Calculated properties

| formula | space group | case | functional | calculated direct gap Eg,dir [eV] | experiment |
|---|---|---|---|---|---|
| monoclinic MgCd2ZnTe4 | Cm, No. 8 | - | HSE06@PBE | 1.840 | - |
| tetragonal InPS4 | I-4, No. 82 | -1.5% uniaxial strain along [001] | PBE0@PBE | 4.251 | unstrained InPS4 (I-4): band gap 3.44 eV |
| monoclinic RbKLa2S4 | C2/m, No. 12 | - | rev-vdW-DF2 | 2.705 | - |
| rhombohedral SrAl2SnO6 | R32, No. 155 | - | GGA-PBEsol | 0.782 | - |
| tetragonal WSe3 (tungsten triselenide) | P-42_1m, No. 113 | +1.6% biaxial strain in the (001) plane | r2SCAN meta-GGA | 0.606 | - |
| orthorhombic BaPbZr2O6 | Pmm2, No. 25 | - | GW (G0W0 from PBE) | 4.827 | - |
| orthorhombic Sn2SbVO6 | Amm2, No. 38 | on the lattice of Sn2SbNbO6 | HSE06 hybrid DFT | 1.969 | - |
| trigonal SnNCl | P3m1, No. 156 | -1% uniaxial strain along [1-100] | HSE06@PBE | 1.954 | - |
| MoSSe | P-3m1 | - | HSE06 hybrid DFT | 2.089 | - |
| orthorhombic MgZn2S2Se | Imm2, No. 44 | on the lattice of CdZn2S2Se | HSE06@PBE | 3.021 | - |
| orthorhombic TiSi2O6 | C222, No. 21 | - | GGA-PBE | 4.164 | - |
| tetragonal SnGeO4 | I4_1md, No. 109 | - | HSE06@PBE | 2.453 | - |
| trigonal Sc2Ge2Te5 | P-3m1, No. 164 | -0.8% biaxial strain in the (0001) plane | HSE06 hybrid DFT | 1.066 | - |
| InAl2N3 | P-3m1 | - | DFT-LDA | 1.712 | - |
| monoclinic CdZn3Se4 | Pm, No. 6 | - | HSE06@PBE | 2.005 | CdZn3Se4 (alloy, F-43m): band gap 2.46 eV (film, 15 K, photoluminescence) |
| W2HfS3Se3 | - | 2D form | HSE03 | 0.784 | - |
| AlBN2 | P3m1 | - | HSE06@PBE | 6.534 | - |
| NaAsF4 | R-3m | on the lattice of NaSbF4 | r2SCAN meta-GGA | 4.055 | - |
| hexagonal BN (boron nitride) | P-6m2, No. 187 | started as P-6m2 | PBE0@PBE | 6.525 | BN (hexagonal (h-BN), P63/mmc): smallest direct gap 6.4 eV (film, 300 K, photocurrent spectroscopy) |
| Ge5Si3 | P3m1 | - | GFN1-xTB (tight binding) | 0.220 | - |
| AsSbSTe2 | - | 2D form, +2% biaxial strain in its plane | PBE0@PBE | 1.808 | - |
| orthorhombic Ga4P3As | Amm2, No. 38 | +2.25% uniaxial strain along [100] | HSE06@PBE | 1.903 | - |
| monoclinic W2SSe3 | P2/m, No. 10 | +2% biaxial strain in the (001) plane | HSE06@PBE | 1.731 | - |
| elpasolite Cs2LiYCl6 | Fm-3m | - | GW (G0W0 from PBE) | 7.753 | band gap 7.5 eV (estimate from optical spectroscopy) |
| Mo2SSe3 | - | 2D form | HSE06@PBE | 2.084 | - |
| wurtzite lithium fluoride | - | +1% biaxial strain in the (0001) plane | PBE0@PBE | 10.56 | unstrained LiF (Fm-3m): band gap 13.6 eV (direct) |
| trigonal In3AlGa2N6 | P31m, No. 157 | - | revPBE+D3(BJ) | 0.659 | - |
| trigonal ScIn2YN4 | P3m1, No. 156 | +1.5% biaxial strain in the (11-20) plane | GLLB-SC | 1.739 | - |
| KLaTi2O6 | Amm2 | - | GGA-PBEsol | 2.465 | - |
| orthorhombic K2SrCdSb2 | Pmc2_1, No. 26 | - | DFT-LDA | 0.175 | - |
| cubic Mg4TiN4 | P-43m, No. 215 | - | GGA-PBE | 2.616 | - |
| monoclinic Mg2GeSiO6 | Cc, No. 9 | +2.4% biaxial strain in the (010) plane, other dimensions held | HSE06@PBE | 5.205 | - |